| compound | symmetry | experiment | theory | result |
|---|---|---|---|---|
| B8 aluminum arsenide | - | - | AM05 | D(E) averaged from about 0.2 eV below to about 0.2 eV above EF 0.212 states/eV per atom; average vF 6.397 10⁵ m/s |
| LiInSi2O6 | C222, orthorhombic | LiInSi2O6 (C2/c): volume = 11.19 Å³/atom (diffraction) | MACE-MPA-0+D3(BJ) (machine-learned potential) | volume per atom 14.5 A^3/atom |
| YInCO | R-3m, rhombohedral | - | DFT-PBEsol | lowest zone-center optical phonon frequency (negative if imaginary) 64.20 cm-1 |
| BaCaO2 | P63/mmc, hexagonal | - | MACE-MPA-0+D3(BJ) (machine-learned potential) | volume per atom 17.2 A^3/atom |